Within PBE, Cu3Au-type La3In is found to have a cell volume per atom of 33 A^3/atom. In the lab, it shows a volume of 32.88 Å³/atom (diffraction).